compound & space group & case & method & remark & ω_max(Γ) [cm⁻¹] & experiment \\
\hline
LaFeGa5 & P4/mmm, No. 123 & - & DFT (r2SCAN) & not the ground state; doubtful; without LO-TO splitting & 239 & - \\
paramontroseite VO2 & Pnma, No. 62 & +1.8% shear, axes [001] and [100] & DFT (r2SCAN) & without LO-TO splitting & 614 & unstrained VO2 (low-temperature phase, P21/c): highest zone-centre phonon 710 cm⁻¹ (infrared-active, E perpendicular to a_m, infrared spectroscopy) \\
RbLiHgF6 & P312, No. 149 & - & DFT (r2SCAN) & without LO-TO splitting & 464 & - \\
D019 Fe3Sn & - & ε_biax = +2.4% in the (0001) plane & MACE-MPA-0 (machine-learned potential) & without LO-TO splitting & 173 & - \\
Ga4BAs5 & I-4m2, No. 119 & - & GFN1-xTB (tight binding) & without LO-TO splitting & 512 & - \\
MgPdCuGa & F-43m, No. 216 & - & hybrid DFT (HSE06) & without LO-TO splitting & 277 & - \\
Y2PtAg & Amm2, No. 38 & - & DFT-PBEsol & without LO-TO splitting & 181 & - \\
Co2HfSi2 & I4/mmm, No. 139 & +1.5% biaxial (100) strain at constant perpendicular cell length & CHGNet 0.3.0 (machine-learned potential) & without LO-TO splitting & 355 & - \\
HfWIn4 & F-43m & - & DFT-PBEsol & without LO-TO splitting & 291 & - \\
SiO2 & I4_1/amd, No. 141 & - & DFT (r2SCAN) & without LO-TO splitting & 947 & SiO2 (P42/mnm): highest zone-centre phonon 966.2 cm⁻¹ (Raman) \\
SnBi4Se7 & P-3m1, No. 164 & - & vdW-DF-cx & without LO-TO splitting & 182 & - \\
Mg2SiO4 & Fd-3m, No. 227 & - & DFT-PBEsol & without LO-TO splitting & 810 & highest zone-centre phonon 837 cm⁻¹ (spinel, powder, micro-Raman) \\
AlBNAs & Amm2, No. 38 & - & rev-vdW-DF2 & without LO-TO splitting & 1311 & - \\
LaPdAuZn & R3m, No. 160 & - & hybrid DFT (HSE06) & without LO-TO splitting & 170 & - \\
Y2ZrP3 & I4/mmm, No. 139 & - & PET-OMat-S (machine-learned potential) & without LO-TO splitting & 323 & - \\
In2TaAsO8 & Cmmm, No. 65 & - & DFT (r2SCAN) & without LO-TO splitting & 831 & - \\
BaReF6 & R-3, No. 148 & - & hybrid DFT (HSE06) & without LO-TO splitting & 649 & - \\
Ba4Ge3O10 & I4/mmm, No. 139 & - & PET-MAD-S 1.6+D3(BJ) (machine-learned potential) & without LO-TO splitting & 617 & - \\
BAlAs2 & Pmm2, No. 25 & +3% biaxial (001) strain at constant perpendicular cell length & DFT-PBEsol & without LO-TO splitting & 586 & - \\
ScTa3Zr2 & P-62m, No. 189 & - & SevenNet-l3i5 (machine-learned potential) & without LO-TO splitting & 214 & - \\
Zn2Cd3SSe4 & Imm2, No. 44 & ε_biax = -0.75% in the (001) plane & PET-OMAD-S+D3(BJ) (machine-learned potential) & without LO-TO splitting & 301 & - \\
LaZr2Ir2 & I4/mmm, No. 139 & P = 3 GPa & DFT (r2SCAN) & without LO-TO splitting & 233 & - \\
zircon-type LuVO4 & I4_1/amd, No. 141 & +2.4% [001] uniaxial strain, lateral dimensions fixed & DFT-PBEsol & without LO-TO splitting & 888 & unstrained LuVO4 (I41/amd): highest zone-centre phonon 899 cm⁻¹ (Raman) \\
WMoIrCu & Pmmm, No. 47 & - & hybrid DFT (HSE06) & without LO-TO splitting & 241 & - \\
Sb4Se3 & Pnma, No. 62 & - & r²SCAN+D3(BJ) & without LO-TO splitting & 222 & - \\
B2 RuAl & Pm-3m, No. 221 & -1.5% uniaxial strain parallel to [111] & DFT (r2SCAN) & without LO-TO splitting & 346 & - \\
RePd2 & Cmcm, No. 63 & lattice fixed to that of ReNi2 & CHGNet 0.3.0 (machine-learned potential) & without LO-TO splitting & 379 & - \\
ordered Si1.5Ge1.5N4 & R-3m, No. 166 & - & DFT (r2SCAN) & without LO-TO splitting & 906 & - \\
Pb5SnTe6 & C2/m, No. 12 & - & HISS & without LO-TO splitting & 110 & - \\
CaGa2Se2Te2 & Cccm & - & DFT-PBEsol & without LO-TO splitting & 261 & - \\
Nb2Sn & Cmmm & - & hybrid DFT (HSE06) & without LO-TO splitting & 254 & - \\
AuPt2Zn & I-4m2 & -2% biaxial strain in the (001) plane & DFT-PBEsol & without LO-TO splitting & 182 & - \\